[Stillinger-Weber (force field)] Cd3Hg3S5Se (space group P3m1), (0001) in-plane biaxial strain of -2%: V/N = 24.8 Å3/atom
[WC] LaPIn2O6 (space group P-3m1): hole effective mass m_h* harmonically averaged over directions = 2.719 m0
[PBEsol] Cs4HfSnCl12 (space group R-3m), (10-10) in-plane biaxial strain of -1.5%: unit-cell parameter a = 7.346 Å, c-axis length = 35.26 Å, calculated density = 3.843 g/cm³, mean distance to the closest neighbouring atom = 2.701 Å, shortest Sn nearest-neighbour distance = 2.447 Å, maximum first-shell Sn–neighbour separation r_max = 2.453 Å
[HSE03] Sn2GeSiO8 (space group Cmm2), (010) in-plane biaxial strain of +3%: calculated band-gap energy = 2.06 eV
[r²SCAN0] Ta2O5 (tantala) (space group Cmmm): calculated minimum direct band gap = 5.217 eV [measured: Ta2O5 (Amm2): band gap 4.0 eV (powder, diffuse reflectance)]
[PBE] GeSi3 (space group Pm), -4.5% biaxial strain in the (001) plane: mean in-plane normal stress in the tension-positive convention = -10.06 GPa
[PW91] ZrCuSi2 (space group P4/nmm): electronic DOS in a window of about ±0.2 eV centered on the Fermi energy = 0.390 states/eV per atom
[PET-OMat-S (machine-learned potential)] V2NbMoO8 (space group Cmmm), +2% biaxial strain in the (100) plane, other dimensions held (remark: doubtful: it relaxed to a cell whose proportions differ from the given one's by over 8%): strain-induced change in total energy = 4.355 meV atom⁻¹, mean in-plane normal stress in the tension-positive convention = 9.007 GPa
[PBE0@PBE] Ga2AlSb3 (space group Imm2), at 4.5 gigapascals: calculated band-gap energy = 1.89 eV
[PBEsol] Zr5Sn3Se (space group P63/mcm): calculated band-gap energy = 0.00 eV
[LDA] ordered ReS1.5Se0.5 (space group P3m1): electronic DOS in a window of about ±0.2 eV centered on the Fermi energy = 0.814 states/eV per atom, maximum spin magnetic moment on a single atom = 0.000 μ_B
[PBE] OI-hafnia (remark: doubtful: it includes the strain energy of another functional's geometry): relative energy vs. the Pca21 polymorph = -17.91 meV atom⁻¹
[PBEsol] ordered W0.375Mo0.625 (space group C2), (001) in-plane biaxial strain of -2.4%: electronic DOS in a window of about ±0.2 eV centered on the Fermi energy = 0.555 states/eV per atom, mean in-plane normal stress in the tension-positive convention = -13.01 GPa
[rev-vdW-DF2] WMoS3Se (space group R3m), -3% biaxial strain in the (0001) plane: hole effective mass m_h* harmonically averaged over directions = 1.061 m0, strain-induced change in total energy = 29.70 meV atom⁻¹, mean in-plane normal stress in the tension-positive convention = -8.808 GPa
[PET-MAD-S 1.6 (machine-learned potential)] CdZnSeTe (space group R3m), (0001) in-plane biaxial strain of -1.6%: V/N = 28.1 Å3/atom
[r2SCAN] Ti2WVO8 (space group Cmmm) (remark: not the ground state): calculated density = 5.952 g/cm³, mean distance to the closest neighbouring atom = 1.930 Å, unit-cell parameter a = 6.523 Å, b lattice parameter = 6.603 Å, c-axis length = 5.939 Å, ⟨d⟩ from the Ti site to its 6 NNs = 1.972 Å
[LAK] Mg2SiGeO6 (space group R3): electron band mass = 0.40 m0
[PBEsol] ζ′-Au5Sn, (10-10) in-plane biaxial strain of -0.8%: electronic DOS in a window of about ±0.2 eV centered on the Fermi energy = 0.279 states/eV per atom, mean in-plane normal stress in the tension-positive convention = -0.990 GPa
[r2SCAN] HfAl2 (space group Fd-3m): V/N = 17.1 Å3/atom
[PBE] Co3RhAl4 (space group Im-3m): ν (Hill average) = 0.255, longitudinal wave speed c_L in a polycrystal = 7.009 km s⁻¹, v_t (polycrystal) = 4.018 km s⁻¹, θ_D^el = 578.1 K
[PBEsol] PbTiO3 (PTO) (space group P63/mmc), in the unit cell of BaTiO3: lowest zone-center optical phonon frequency (negative if imaginary) = -123.7 1/cm
[PBE] ordered Zr0.5Hf0.5Se2 (space group P-4m2): V/N = 24.1 Å3/atom
[PBEsol] ZrNBr (zirconium nitride bromide), sheet: VBM depth below vacuum = 6.25 eV
[PBE] hcp Y (space group P63/mmc): lowest zone-center optical phonon frequency (negative if imaginary) = 83.85 1/cm
[revPBE] K2MoAgBr6 (space group Fm-3m): net spin moment = 0.30 μB per atom
[PBEsol] Cd2BeS3 (space group P3m1): lowest zone-center optical phonon frequency (negative if imaginary) = 33.79 1/cm, average ε_∞ = 6.052, orientationally averaged refractive index in the long-wavelength limit = 2.460
[PBEsol] stannite-type Cu2ZnGeTe4, ε_[001] = -1.5%, uniaxial (remark: without LO-TO splitting): highest Γ-point phonon frequency = 221 1/cm
[PET-OMat-S (machine-learned potential)] IrCo3 (space group Pm-3m): V/N = 11.8 Å3/atom
[PET-OMat-S (machine-learned potential)] K3TaNb2O9 (space group P4/mmm): V/N = 13.2 Å3/atom
[LDA] LaAs (lanthanum arsenide) (space group F-43m): G_Hill = 3.51 GPa, VRH Young's modulus = 10.28 GPa, energy difference ΔE vs. the rock salt (B1) structure = 607.1 meV atom⁻¹
[MACE-MPA-0 (machine-learned potential)] ordered Mg3Sb1.5As0.5 (space group R-3m): elastic tensor component C44 = 15.12 GPa, ν (Hill average) = 0.312, longitudinal wave speed c_L in a polycrystal = 4.318 km s⁻¹, v_t (polycrystal) = 2.257 km s⁻¹, θ_D^el = 246.5 K
[PET-MAD-S 1.6 (machine-learned potential)] SnTe (tin(II) telluride), sheet: mean in-plane stiffness (2D Young's modulus) = 21.46 N/m